When rock salt aluminium nitride (under biaxial strain of +2.4% in the (001) plane) is calculated with r²SCAN, the V/N is 8.5 Å³ per atom. In the lab, unstrained AlN (P63mc) shows a volume of 10.43 Å³/atom (diffraction).
When ordered Cd$_{0.5}$Hg$_{0.5}$Se (space group Pmn2$_1$) is calculated with Stillinger-Weber (force field), the V/N is 27.9 Å³ per atom.
We ran rigid-ion Morse (force field) on Mg2TiO4 (space group P-3m1) and found that its V/N is 11.8 Å³ per atom.
When ordered Hg$_{0.5}$Zn$_{0.5}$Se (space group P$\bar{4}$m2) (at 6 gigapascals) is calculated with Stillinger-Weber (force field), the V/N is 23.2 Å³ per atom.
When KGaGeSeS$_3$ (space group P1) is calculated with optB88-vdW, the V/N is 26.8 Å³ per atom.
When W$_3$Ta$_2$C$_5$ (space group P$\bar{6}$m2) is calculated with r2SCAN+SOC, the V/N is 10.8 Å³ per atom.
We ran HSE06 on KGaTe$_2$ (space group I4/mcm) and found that its V/N is 32.9 Å³ per atom.
When cadmium germanium nitride (space group R3m) is calculated with vdW-DF2, the V/N is 15.3 Å³ per atom.
We ran GAM on Sc$_2$Co$_3$Ir$_3$B$_4$ (space group Cmmm) and found that its V/N is 11.5 Å³ per atom.
When In$_5$Ge (space group P2/m) is calculated with r2SCAN+D3(BJ), the V/N is 24.6 Å³ per atom.
When ZrSi (space group Cmcm) is calculated with MACE-MPA-0 (machine-learned potential) (remark: doubtful: it relaxed to a cell whose proportions differ from the given one's by over 8%), the V/N is 20.1 Å³ per atom. As measured, ZrSi (Cmcm) has a volume of 17.49 Å³/atom (diffraction).
We ran r²SCAN on CdBe$_3$S$_2$Te$_2$ (space group Pm) and found that its V/N is 21.1 Å³ per atom.
We ran r2SCAN+SOC on ZnSnBi$_2$ (space group I$\bar{4}$2d) (uniaxial [001] strain of +0.75%) and found that its V/N is 35.1 Å³ per atom.
When TiSn$_3$Se$_8$ (space group P2/m) is calculated with rVV10, the V/N is 25.9 Å³ per atom.
We ran HSE06 on AgMg$_2$AlO$_4$ (space group I$\bar{4}$2m) and found that its V/N is 12.2 Å³ per atom.
We ran PBEsol on Ag2CuGeS4 (space group I-4) and found that its V/N is 20.1 Å³ per atom.
We ran HSE06 on MnCo$_2$Ga$_3$ (space group P4/mmm) (under biaxial strain of -2.4% in the (110) plane) and found that its V/N is 12.8 Å³ per atom.
We ran PBEsol on TaNi6Ga (space group P4/mmm) and found that its V/N is 11.4 Å³ per atom.
We ran vdW-DF2 on CuScSe$_2$ (space group Pmm2) (at 0.5 gigapascals) and found that its V/N is 26.1 Å³ per atom.
We ran PBEsol on L21 HfPd$_2$In and found that its V/N is 17.2 Å³ per atom.
When CsPbTlCl$_6$ (space group P312) is calculated with mBEEF, the V/N is 37.8 Å³ per atom.
We ran PBEsol on Ta3NbAsSb3 (space group Cm) and found that its V/N is 19.7 Å³ per atom.
We ran PBEsol on LaLuCo2Si2 (space group Imma) and found that its V/N is 17.7 Å³ per atom.
When SrCd$_2$Si$_2$ (space group I4/mmm) is calculated with LDA, the V/N is 21.2 Å³ per atom.
When BeCdHg2Te4 (space group P-42m) is calculated with r²SCAN, the V/N is 31.7 Å³ per atom.
When Cd4S3Te (space group R3m) is calculated with PBEsol, the V/N is 26.9 Å³ per atom.
We ran PBEsol on MnSe (space group R-3m) and found that its V/N is 18.6 Å³ per atom. When MnSe (P63mc) is measured, the volume is 24.70 Å³/atom (diffraction).
When CuAsS (space group P-3m1) is calculated with MS0, the V/N is 19.2 Å³ per atom. When CuAsS (Pnma) is measured, the volume is 19.35 Å³/atom (298 K, diffraction).
When WRu (space group Pmma) is calculated with HSEsol+SOC, the V/N is 14.3 Å³ per atom.
When ordered AgGa$_{0.5}$Al$_{0.5}$O$_2$ (space group I$\bar{4}$) is calculated with r²SCAN, the V/N is 13.1 Å³ per atom.
When Sc$_2$Ag$_3$ (space group I4/mmm) is calculated with PBEsol, the V/N is 18.6 Å³ per atom.
We ran PET-OMAD-S (machine-learned potential) on CuCNSe (space group R3m) and found that its V/N is 19.1 Å³ per atom.